Computed values

| crystal | symmetry | theory | theoretical Eg^dir [eV] | bandgap calculated with spin–orbit coupling (SOC) [eV] | experiment |
|---|---|---|---|---|---|
| germanium arsenide | C2/c | HSE06 | 1.85 | 1.80 | GeAs (monoclinic layered, C2/m): band gap = 0.8 eV (single crystal, 77 K, scanning tunnelling spectroscopy) |